Computed values

compound; symmetry; case; theory; theoretical E_g (direct) [eV]; experimental value
ordered PbS0.75Se0.25; R-3m; -; revPBE; 0.582; -
ordered Hg0.2Zn0.8Se0.6Te0.4; R3m; (11-20) surface plane, film thickness 8.3 Å; DFT-PBEsol; 1.391; -
H2P2ZrO6; P-3m1; -; rVV10; 4.260; -
α-GeS; -; isolated sheet, layer count 2; rVV10; 1.579; bulk GeS (Pnma): smallest direct gap = 1.7 eV (single crystal, 20 K, photoreflectance)
HfSSe; C2/m; isolated sheet, layer count 3; r2SCAN+D3(BJ); 1.009; -
Zr2IrAuSn2; R3m; (11-20) surface plane, film thickness 4.5 Å; r2SCAN+D3(BJ)-ATM; 0.272; -
Sr3As4; Fdd2; (010) surface plane, film thickness 13.3 Å; HSE06@PBE; 1.321; -
ordered Mg0.25Cd0.25Zn0.5O; Cm; -; DFT-PBE; 0.815; -